Task: estimate the GGA-PBEsol result for Hg4SeTe2S [Aem2, #39] (-1.5% biaxial strain in the (001) plane).
Answer: V/N 30.5 Å³ per atom

When Pt (Fm-3m) at ambient pressure is measured, the volume is 15.09 Å³/atom (diffraction).
Q: What does GFN1-xTB (tight binding) give for Pt [Fm-3m, #225] (at 6 GPa)?
A: The V/N is 16.8 Å³ per atom.

Q: What does SevenNet-l3i5 (machine-learned potential) give for ScZnInO4 [R3m, #160] (+3% biaxial strain in the (0001) plane)?
A: The V/N is 13.5 Å³ per atom.

Q: What does GGA-PBE give for Hf3ZrN4 [Cmmm, #65] (at 6 GPa)?
A: The V/N is 11.5 Å³ per atom.

When AuAl2 (Fm-3m) at ambient pressure is measured, the volume is 18.00 Å³/atom (diffraction).
Task: estimate the EAM (force field) result for purple plague (AuAl2) [Fm-3m] (at 5 GPa).
Answer: V/N 18.6 Å³ per atom

Task: estimate the GGA-PBEsol result for Ag4PdCuSn2 [Pm, #6] (+1.5% biaxial strain in the (001) plane).
Answer: V/N 17.2 Å³ per atom

Q: What does GGA-PBE give for tetragonal Ruddlesden-Popper Sr3Hf2O7 [I4/mmm]?
A: The V/N is 14.9 Å³ per atom.

Task: estimate the GGA-PBE result for MoAg [Pm-3m, #221].
Answer: V/N 16.7 Å³ per atom

Q: What does PET-OMat-S (machine-learned potential) give for Zr2TiMoSi8 [P2, #3]?
A: The V/N is 15.2 Å³ per atom.

Task: estimate the MACE-MPA-0 (machine-learned potential) result for Heusler VMn2Al [Fm-3m].
Answer: V/N 12.2 Å³ per atom

Q: What does PET-MAD-S 1.6 (machine-learned potential) give for TaNbRu2 [I4/mmm, #139] (at 10 GPa) (remark: doubtful: it relaxed to a cell whose proportions differ from the given one's by over 8%)?
A: The V/N is 15.1 Å³ per atom.

Task: estimate the MACE-MPA-0+D3(BJ) (machine-learned potential) result for MgZnO2 [Pmma].
Answer: V/N 11.3 Å³ per atom